Simulation summary

CoCuBeSi [F-43m] by r²SCAN -> density 6.57 g cm⁻³, formation energy ΔEcp relative to the most competing phases 145 meV atom⁻¹, cohesive energy of the solid 4.43 eV per atom, DOS at the Fermi level 0.40 per eV per atom
NdIr2Si2 [P4/nmm], (112) surface by r²SCAN -> vacuum work function 4.07 eV
ZrSiTe [P4/nmm] by PBEsol -> net magnetization 0.00 μ_B/atom
Fe3Ta [P63/mmc, hexagonal], compare: mixture by LDA -> V_LDA 11.51 A^3/atom, formation energy in the local density approximation -0.004 eV per atom, maximum atomic moment m_max within the LDA 0.72 μ_B
Al2GeTe [P3m1, trigonal] by r²SCAN -> density 3.76 g cm⁻³, cohesive energy of the solid 3.43 eV per atom, DOS at the Fermi level 0.376 per eV per atom
Bi4GaIn3 [P-43m, cubic] by RPBE (remark: on (100)) -> areal double-layer capacitance Cdl from DFT-RPBE 17.6 μF/cm², RPBE potential of zero charge U_PZC -0.75 V
Pt2Co5 [C2/m, monoclinic], (112) face by RPBE (remark: on (112), next to Co and Pt) -> DFT-RPBE energy of side-by-side O2 dissociation products -3.85 eV
CaY2V2Si3O12 [I41/acd] by r²SCAN -> calculated lowest direct bandgap 0.89 eV, calculated Eg (with SOC) 0.89 eV
MgNiO2 [R-3m] by HSE06 -> net magnetization 0.00 μ_B/atom
InZrB [R-3m, rhombohedral] by r²SCAN -> average volume per atom 16.5 A^3/atom
Lu2Ge2O7 [Pnma, orthorhombic] by HSE06 -> calculated energy band gap 5.40 eV
CsMg6BF16 [C2/m, monoclinic] by r²SCAN -> net magnetization 0.00 μ_B/atom
Ho2Ge2O7 [C2/m, monoclinic], (132) face by r²SCAN -> surface energy 1.20 J/m^2
Ag32TlLi7F40 [P4, tetragonal], (100) face by r²SCAN -> surface energy 0.47 J/m^2
NbAg8P7N16 [C2, monoclinic] by HSE06 -> average volume per atom 11.5 A^3/atom
ScTi5N3 [C2/m] by r²SCAN -> average volume per atom 13.1 A^3/atom
NbV5Ni4Si2 [Imma] by r²SCAN -> G 83 GPa, modulus of elasticity in tension 216 GPa
WFe2MgSr6O14 [P4/n, tetragonal] by r²SCAN -> formation energy -2.71 eV per atom
Ga4BaK2Si8Te24 [P422, tetragonal] by r2SCAN+rVV10 -> Wulff shape elongation 2.84, equilibrium morphology flatness 1, area fraction of the dominant facet family in the Wulff shape 39 %, weighted surface energy γ̄ (Wulff shape) 0.25 J/m^2, formation energy at a particle size of 5 nm -0.280 eV per atom, particle sphericity from the Wulff construction 0.83
Hf3CuBa16O24 [P-1, triclinic] by r2SCAN0 -> calculated energy band gap 2.11 eV
Cr2WV2As4 [C2/m, monoclinic] by PBEsol -> bulk elastic modulus 148 GPa
AsTe3 [P-1, triclinic] by HSE06 -> calculated lowest direct bandgap 0.45 eV, calculated Eg (with SOC) 0.37 eV
Mn2CoGe [P4/nmm] by r²SCAN (remark: the magnetic order is undecided) -> maximum local magnetic moment 3.51 μ_B, spontaneous magnetization 0.43 T, magnitude of the spin polarisation P at the Fermi energy 39 %; vs observed: Mn2CoGe (F-43m): saturation moment per atom 0.7475 μB (polycrystal, 5 K, SQUID)
Al6ZnAs4Se4 [I-4m2, tetragonal] by r2SCAN+rVV10 -> average volume per atom 23.4 A^3/atom